2H-AgAlO2, +1.5% biaxial strain in the (0001) plane / PBEsol / calculated lowest direct bandgap 2.678 eV
γ-Si3N4 / r2SCANh / calculated lowest direct bandgap 4.785 eV; vs lab value: band gap = 4.8 eV (cubic spinel, powder, soft X-ray absorption and emission spectroscopy)